First-principles data

crystal & space group & case & functional & result & experimental value \\
\hline
BeHgZnS3 & Imm2 & - & HSE06 & theoretical direct band gap 2.340 eV & - \\
tetragonal NaAlSiO$_4$ & I-4 & - & HSE06 & theoretical direct band gap 6.720 eV & - \\
tetragonal ordered Ga$_{0.2}$Al$_{0.8}$As & I-4 & - & GGA-PBEsol & theoretical direct band gap 1.610 eV & - \\
trigonal CdZn$_5$S$_4$Se$_2$ & P3m1 & at the lattice parameters of MgZn$_5$S$_4$Se$_2$ & HSE06 & theoretical direct band gap 1.934 eV & - \\
BaSeWO6 & P3 & - & RS-DDH & theoretical direct band gap 5.702 eV & - \\
cubic ordered Mg$_{0.75}$Zn$_{0.25}$O & P-43m & - & HSE06 & theoretical direct band gap 4.339 eV & - \\
SnSi7 & P-4m2 & on the lattice of GeSi7 & LAK & theoretical direct band gap 0.702 eV & - \\
monoclinic In$_2$Al$_4$AsP$_3$Sb$_2$ & C2 & - & r²SCAN & theoretical direct band gap 0.940 eV & - \\
monoclinic CsRb$_2$Ir$_3$S$_6$ & Cm & under biaxial strain of +2% in the (001) plane, other dimensions fixed & optB86b-vdW & theoretical direct band gap 1.354 eV & - \\
ScGaAl2N4 & P3m1 & +1% uniaxial strain along [0001], other dimensions held & GGA-PBEsol & theoretical direct band gap 2.982 eV & - \\
monoclinic CaZnP & C2/m & +3% uniaxial deformation along [010] & LDA & theoretical direct band gap 0.757 eV & - \\
orthorhombic K$_2$PtS$_2$ & Cmc2$_1$ & under 1 GPa & DD-r²SCANH & theoretical direct band gap 3.478 eV & - \\
ZnAl2SiN4 & Pm & - & HSE06 & theoretical direct band gap 3.911 eV & - \\
trigonal Sn$_2$TiS$_3$Se$_3$ & P3m1 & under 0.5 GPa & GLLB-SC & theoretical direct band gap 0.936 eV & - \\
cubic N$_2$H$_8$AtCl & F-43m & under 1.5 GPa & r²SCAN+D3(BJ) & theoretical direct band gap 4.431 eV & - \\
trigonal SrSbPO$_6$ & P312 & at the lattice parameters of SrSbAsO$_6$ & HSE06 & theoretical direct band gap 4.816 eV & - \\
tetragonal Ag$_2$InBS$_4$ & I-4 & at the lattice parameters of Ag$_2$GaBS$_4$ & DD-r²SCANH & theoretical direct band gap 2.930 eV & - \\
orthorhombic ordered Cs$_2$MgSn$_{0.5}$Si$_{0.5}$ & Amm2 & - & LC-ωPBE+SOC & theoretical direct band gap 4.458 eV; G$_H$ 5.66 GPa; Young's modulus E in the Hill approximation 14.89 GPa; Voigt-Reuss-Hill Poisson ratio ν$_{VRH}$ 0.316; longitudinal wave velocity of the polycrystalline aggregate 2.479 km s⁻¹; polycrystalline transverse sound velocity 1.285 km s⁻¹ & - \\
monoclinic K$_2$HfCl$_2$I$_4$ & C2/m & - & GW (G₀W₀@r²SCAN) & theoretical direct band gap 4.341 eV & - \\
hexagonal silver aluminum oxide & P6$_3$/mmc & sheared by +2.25% between the [11-20] and [0001] axes & HSE06 & theoretical direct band gap 4.144 eV & - \\
orthorhombic Li$_5$NBr$_2$ & Immm & - & HSE06 & theoretical direct band gap 3.571 eV & - \\
orthorhombic ordered GaP$_{0.2}$As$_{0.2}$Sb$_{0.6}$ & Imm2 & under 1 GPa & HSE06 & theoretical direct band gap 0.906 eV & - \\
FeSi-type RuSi & P213 & -1% uniaxial strain along [110] & HSE06 & theoretical direct band gap 0.866 eV; strain energy 1.404 meV/atom; σ (uniaxial, tension positive) -3.523 GPa & unstrained RuSi (P213): band gap 0.26 eV (electrical transport) \\
CdGeBr6 & R-3 & - & DD-r²SCANH & theoretical direct band gap 1.996 eV & - \\